First-principles data

gamma-copper iodide [F-43m], under 2 GPa pressure / SCAN / calculated smallest direct gap 1.634 eV; vs measured: CuI (F-43m) at ambient pressure: band gap 2.95 eV
aluminium sulfide [R3] / DFT (PBEsol) / calculated smallest direct gap 2.012 eV; vs measured: Al2S3 (α, P61): band gap 4.1 eV (300 K)
MoWTe4 [C2/m], ε_[010] = +3.6%, uniaxial / rev-vdW-DF2 / calculated smallest direct gap 0.898 eV
SrIn2SbP [P63mc], ε_[0001] = +1%, uniaxial / RPBE / calculated smallest direct gap 0.296 eV